PBE+D3(BJ) run on hexagonal VBiS4 [P-6m2] finished: volume = 20 Å³ per atom
MACE-MPA-0 (machine-learned potential) run on orthorhombic NbTaP2 [Pmm2] finished: volume = 15 Å³ per atom
MACE-MPA-0 (machine-learned potential) run on NbTi3C4 [R-3m], -1% biaxial strain in the (0001) plane finished: volume = 10 Å³ per atom
WC run on orthorhombic Cd3Mg5Se8 [P222] finished: volume = 27 Å³ per atom
PET-MAD-S 1.6 (machine-learned potential) run on tetragonal SnAl2SrO6 [I-42m], P = 6 GPa finished: volume = 10 Å³ per atom
DFT-r2SCAN run on cubic perovskite SnPbO3 finished: volume = 13 Å³ per atom [lab value: SnPbO3 (Fd-3m): volume = 15.39 Å³/atom (diffraction)]
DFT-PBEsol run on TiO2-B finished: volume = 12 Å³ per atom [lab value: TiO2 (P42/mnm): volume = 10.41 Å³/atom (diffraction)]
DFT-PBE run on monoclinic VMnO4 [P21/c], +0.8% (010) biaxial strain finished: volume = 10 Å³ per atom